DFT results

When PrAs (Fm-3m) is measured, a = 6 Å (NaCl type (B1)). RPBE predicts that rock-salt praseodymium arsenide has a unit cell dimension a of 6.143 Å.
When Pd2Si (P-62m) is measured, the Debye temperature is 337 K (calorimetric, low-temperature specific heat). HSEsol gives Pd2Si (space group P-62m) a θD of 350 K.
r2SCAN predicts that orthorhombic CaZrO3 (space group Pnma) has an aggregate shear modulus of 93.7 GPa, a second-order elastic constant C12 of 91.0 GPa, a second-order elastic constant C33 of 268 GPa and a second-order elastic constant C44 of 84.8 GPa.
HSE06 predicts that Ag2 Rb1 S4 Sb1 (space group P3221) (at the r2SCAN+rVV10 geometry) has a calculated bandgap of 1.7 eV.
As measured, FeSi2 (Cmce) has a smallest direct gap of 0.89 eV (β, 85 K, optical measurements). PBE0 gives beta-iron disilicide a calculated direct band gap of 2.44 eV.
In experiments on SnSe (Pnma), the band gap is 0.9 eV (approximate). G₀W₀@r²SCAN gives alpha-tin monoselenide (at the r2SCAN+rVV10 geometry) a calculated bandgap of 1.3 eV.
In experiments on BiO(IO3) (Pca21), a = 5.658, b = 11.039, c = 5.748 Å (296 K, diffraction, on the paper's own axes). PBE0 predicts that bismuth oxide iodate (BiO(IO3)) (space group Pca21) has a unit cell dimension a of 5.672 Å, a b of 11.193 Å and a c-axis length of 5.752 Å.
Experimentally, CdIn2Te4 (I-4) has a band gap of 1.26 eV. G₀W₀@r²SCAN gives defect chalcopyrite CdIn2Te4 (space group I-4) (on the r2SCAN+rVV10 structure) a calculated bandgap of 1.9 eV.
In experiments on Ca2MgSi2O7 (P-421m), the volume is 12.93 Å³/atom (diffraction). revPBE gives akermanite dicalcium magnesium disilicate an average volume per atom of 14 Å^3/atom.
In experiments on Yb2Ti2O7 (Fd-3m), a = 10.03 Å (pyrochlore). r²SCAN+D3 gives ytterbium titanate (Yb2Ti2O7) (space group Fd-3m) a unit cell dimension a of 9.987 Å.
vdW-DF3-opt2 predicts that sigma-Ta2Al (space group P42/mnm) has an average volume per atom of 17 Å^3/atom.
MS2 gives Heusler Pd2TiSn a net magnetization of 0.0 Bohr magnetons per atom.
vdW-DF-cx gives clinopyroxene LiCrGe2O6 (space group P21/c) an enthalpy of formation of -1.9 eV/atom.
When Sc2O3 (Ia-3) is measured, the formation enthalpy is -1870 kJ/mol. vdW-DF2 predicts that cubic Sc2O3 (space group Ia-3) has an enthalpy of formation of -3.9 eV/atom.
HSE06 predicts that rock-salt LaTe (space group Fm-3m) has an aggregate shear modulus of 22.8 GPa, an effective isotropic Young modulus Y of 60.8 GPa, an isotropic Poisson's ratio of 0.333, a second-order elastic constant C11 of 152 GPa, a second-order elastic constant C12 of 14.6 GPa and a second-order elastic constant C13 of 14.6 GPa.
As measured, CsAuI3 (I4/mmm) has a band gap of 1.06 eV (powder, optical absorption edge). G₀W₀@r²SCAN gives tetragonal CsAuI3 perovskite (space group I4/mmm) (at the r2SCAN+rVV10 geometry) a calculated bandgap of 0.9 eV.